Computed values

| Formula | Space group | Case | Method | Remark | Result | experiment |
|---|---|---|---|---|---|---|
| ordered Sn0.1Ge0.1Si0.8 | R3m | +0.75% biaxial strain in the (0001) plane | HSE06 hybrid DFT | doubtful: the step to a band edge, which was taken from another method's bands, may not hold here | calculated minimum direct band gap 0.928 eV | - |
| ordered PbS0.25Se0.75 | P4/mmm | -4.5% uniaxial strain along [001] | DFT (PBEsol) | - | average volume per atom 26.6 A^3/atom | - |
| anti-CdCl2-type caesium oxide | R-3m | -2.25% biaxial strain in the (0001) plane | revPBE+D3(BJ) | - | m_e* 0.36 mₑ | - |
| DyNbS4 | I-4m2 | at 3 GPa | DFT-LDA | doubtful | density of states within about 0.2 eV of the Fermi energy 1.999 states/eV per atom | - |
| Ag5CuSn2 | Pmm2 | -3% biaxial strain in the (100) plane | DFT (PBEsol) | - | unit-cell parameter a 4.884 Å; unit-cell parameter b 5.647 Å; lattice constant c 4.947 Å; calculated density 10.23 g/cm^3; average nearest-neighbor distance ⟨d_NN⟩ 2.793 Å; shortest center-to-vertex distance in the Sn coordination polyhedron 2.810 Å | - |
| NaLuO2 | R-3m | - | DFT (PBEsol) | - | m_e* 0.36 mₑ | - |
| CaTi4O8 | R-3m | - | vdW-DF | - | density of states within about 0.4 eV of the Fermi energy 0.484 states/eV per atom | - |
| Ni2NBr | P3m1 | - | PET-OMat-S (machine-learned potential) | - | average volume per atom 14.4 A^3/atom | - |
| InAuAl2P4 | Pmm2 | -2.4% uniaxial strain along [010] | GFN1-xTB (tight binding) | - | energy relative to the unstrained structure 2.017 meV per atom; uniaxial normal stress (compression negative) -1.254 GPa | - |
| B3NP2 | P3m1 | +1.5% uniaxial strain along [11-20], other dimensions held | HSE06@PBE | - | calculated minimum direct band gap 1.283 eV | - |
| Ag2I3 | R-3c | - | DFT (PBE) | without LO-TO splitting | top zone-centre optical mode 113 cm^-1 | - |
| Ti2V3MoN6 | P3m1 | - | vdW-DF-cx | - | formation energy per atom -1.53 eV/atom | - |
| GeSc2Se2Te2 | Imm2 | +0.5% uniaxial strain along [010] | DFT (PBEsol) | - | distance from Sc to its farthest first-shell neighbor 2.910 Å; mean transverse normal strain -0.049 % | - |
| Mg2CeLa | Fm-3m | - | DFT (PBEsol) | - | unit-cell parameter a 7.697 Å; calculated density 4.772 g/cm^3; average nearest-neighbor distance ⟨d_NN⟩ 3.333 Å; shortest center-to-vertex distance in the Mg coordination polyhedron 3.333 Å; distance from Mg to its farthest first-shell neighbor 3.333 Å | - |
| CuSbC2O6 | R-3 | at 3 GPa | DFT (PBEsol) | - | average volume per atom 10.7 A^3/atom | - |
| Li2AgF6 | P-421m | - | SevenNet-0 (machine-learned potential) | - | lowest zone-centre optic mode frequency (negative when imaginary) 21.34 cm^-1 | - |
| ordered Hf0.125Ti0.875N | P2/m | - | GFN1-xTB (tight binding) | without LO-TO splitting | top zone-centre optical mode 456 cm^-1 | - |
| ReSeTe | - | sheet | DFT (PBE) | - | WF 3.67 eV | - |
| ordered Sc0.8In0.2N | C2/m | +1% biaxial strain in the (001) plane | r2SCAN meta-GGA | - | distance from In to its farthest first-shell neighbor 2.345 Å; lattice strain Δd/d_0 of the (001) planes -0.586 % | - |
| beryllium selenide (BeSe) | P63/mmc | - | DFT-LDA | - | calculated energy gap 0.52 eV | BeSe (F-43m): band gap = 4.2 eV |
| ScTi4TaGa8 | C2/m | - | LAK | - | density of states within about 0.4 eV of the Fermi energy 0.593 states/eV per atom | - |
| TaWMo2Ge4Si4 | Imm2 | at 10 GPa | DFT (PBE) | - | density of states within about 0.4 eV of the Fermi energy 0.277 states/eV per atom | - |
| HgCePd | P-62m | - | r2SCAN meta-GGA | doubtful | magnetic moment 0.33 μB/atom | - |
| gray selenium (Se) | - | - | PBE+D3(BJ) | without LO-TO splitting | top zone-centre optical mode 203 cm^-1 | highest zone-centre phonon = 233 cm⁻¹ (trigonal, vibrational spectroscopy) |